DFT results

## Sr2Ca4SnGeO2 (Cmmm)
SevenNet-0 (machine-learned potential) results
polycrystalline shear modulus in the Voigt-Reuss-Hill approximation: 28.28 GPa
polycrystalline Young's modulus (Hill): 71.45 GPa
highest Γ-point phonon frequency of the simulation cell: 328.6 cm^-1
formation energy referenced to the P4/mmm phases of Sr6SnGeO2 and Ca6SnGeO2: 8.173 meV atom⁻¹
Voigt-Reuss-Hill Poisson ratio ν_VRH: 0.263
speed of sound (longitudinal, polycrystalline): 4.746 km s⁻¹

## Cd4S3Se (Cm)
optB88-vdW results
cell volume per atom: 27.2 Å³ per atom

## TaMoS4 (P-6m2), neutral molybdenum monovacancy (V_Mo), relative to the pure elements, supercell of 24 atoms
vdW-DF-C09 results
remark: doubtful: it includes the strain energy of another functional's geometry
ΔE_f: 6.76 eV

## WMo2S6 (Cm), 2D slab, N = 4 layers
optB88-vdW results
remark: doubtful
conduction band minimum below the vacuum level: 4.42 eV

## ordered ZnS0.5Se0.5 (P-4m2), cadmium at the zinc position (Cd_Zn) (next to 4 S), 1 of 16 replaced
PBEsol results
cell parameter a: 3.913 Å
lattice constant c: 11.03 Å
mean dopant–neighbour distance over the 4 closest atoms: 2.501 Å
atomic volume change ΔΩ/Ω_0: 1.605 %

## ZrO2 (zirconium(IV) oxide) (P4_2/nmc), (101) surface, 11.8 Å thick
LDA results
ionization energy: 6.92 eV

## clinopyroxene magnesium metagermanate(001) surface, 7.7 Å thick
HSEsol results
remark: doubtful: the cells may differ in a second way, such as a distortion that only some of them made, so their differences needn't come from the stated change
ionization energy: 7.71 eV

## InGaZnO4 (indium gallium zinc oxide) (R3m), (11-20) surface, 5.0 Å thick
PBEsol results
conduction band minimum below the vacuum level: 4.74 eV

## PbSiCS (R3m), sheet, 2 layers
r2SCAN results
remark: doubtful
ionization energy: 4.18 eV

## ZrNi, (001) slab, approximately 8 Å thick, with Pt on the outermost Ni sites
PBE results
vacuum work function: 4.19 eV

## ordered Si0.5Ge0.5 (Pnma)
HSE03 results
computed largest eigenvalue gap in the neighborhood of the Fermi level: 0.713 eV
computed gap between the highest occupied and lowest unoccupied levels: 0.713 eV
observed: Si0.5Ge0.5 (alloy, amorphous): optical gap 1.43 eV (film, hydrogenated a-Si,Ge:H, about 50 at.% Ge, magnetron sputtered, Tauc plot)

## Si2N2O (Cmc21), neutral Si vacancy, 30-atom cell, from the pure elements
AM05 results
remark: doubtful: it includes the strain energy of another functional's geometry
ΔE_f: 13.39 eV

## Cu5ZnS4Te2 (P3m1)
LDA results
average DOS within approximately ±0.4 eV of the Fermi level: 0.405 states/eV per atom

## SnGeTe2 (P4/mmm), (110) surface, 12.2 Å film
r2SCAN results
computed bandgap: 0.33 eV

## TiVSi2(010) surface (Cmmm), 6.3 Å thick
PBEsol results
surface energy σ: 1.51 J m⁻²

## In3GaTeSe3 (Cm), 2D slab, N = 2 layers
HSE06@PBE results
remark: doubtful
conduction band minimum below the vacuum level: 4.37 eV

## CdZn2S2Se(100) surface (Imm2), 7.9 Å thick
AM05 results
ionization energy: 5.86 eV

## Ge (P43212), neutral Cu interstitial, 24-atom cell, from the pure elements
r2SCAN results
remark: doubtful: it includes the strain energy of another functional's geometry
ΔE_f: 0.88 eV

## Li3Al2GaO6 (C2/m)
MACE-MPA-0 (machine-learned potential) results
ΔE_f: -2.40 eV/atom

## HfZrTi2O8 (Pm), neutral oxygen monovacancy (V_O) (site 1 of 8), 24 atoms per supercell
PBEsol results
mean outward relaxation of the nearest neighbours around the defect: 0.010 Å
maximum change in position of a host atom: 0.144 Å

## 1T-tantalum disulphide, 2D slab, N = 4 layers
PBE+D3(BJ) results
⟨d_NN⟩: 2.468 Å
thickness t measured between outermost atomic centres: 20.47 Å
average interlayer spacing: 5.791 Å

## NbWMo2 (Cmm2)
LDA results
average DOS within approximately ±0.2 eV of the Fermi level: 0.485 states/eV per atom
avg. Fermi velocity v_F: 6.921 10⁵ m/s

## ordered Ge1.5Si1.5N4 (Pm)
r2SCAN results
cell parameter a: 7.811 Å
lattice parameter b: 2.993 Å
lattice constant c: 7.837 Å

## SnGeO4 (P-421m), (001) surface, 18.3 Å film
r2SCAN results
ionization energy: 6.07 eV

## diamond (carbon), (110) surface, H-terminated 5.0 Å slab
r2SCAN results
conduction band minimum below the vacuum level: 0.78 eV

## Ta3Ge5Si (C2), zirconium at the tantalum position (Zr_Ta) (next to 7 Ge and 3 Si), 1 of 9 replaced
r2SCAN results
substitution energy E_sub: -0.91 eV

## ordered Mg0.2Zn0.8O (Cm)
optB88-vdW+U results
computed largest eigenvalue gap in the neighborhood of the Fermi level: 1.992 eV
computed gap between the highest occupied and lowest unoccupied levels: 1.992 eV
observed: Mg0.2Zn0.8O (wurtzite, P63mc): band gap 3.58 eV (film, 300 K, UV-Vis transmittance and reflectance)

## Na3AlP2 (C2/c), neutral interstitial sodium (Na_i), relative to the pure elements, supercell of 24 atoms
optB86b-vdW results
remark: doubtful: it includes the strain energy of another functional's geometry
ΔE_f: 1.05 eV

## AuGa (Pnma), (100) surface, 12.4 Å film
PBE results
⟨d_NN⟩: 2.649 Å
separation of the film's two opposite outermost atomic planes: 11.43 Å
shortest interatomic contact: 2.630 Å

## α-Cs3Sb2Cl9 (P321), Se substituting for Cl (5-fold site), 1 in 18
PBEsol results
cell parameter a: 7.588 Å
lattice constant c: 9.157 Å
mean dopant–neighbour distance over the 2 closest atoms: 2.651 Å
atomic volume change ΔΩ/Ω_0: -0.399 %

## RuSi2 (Fm-3m)
LAK results
average DOS within approximately ±0.4 eV of the Fermi level: 0.601 states/eV per atom

## ordered AlAs0.75Sb0.25(010) surface (Cm), 10.3 Å thick
r2SCAN results
ionization energy: 5.43 eV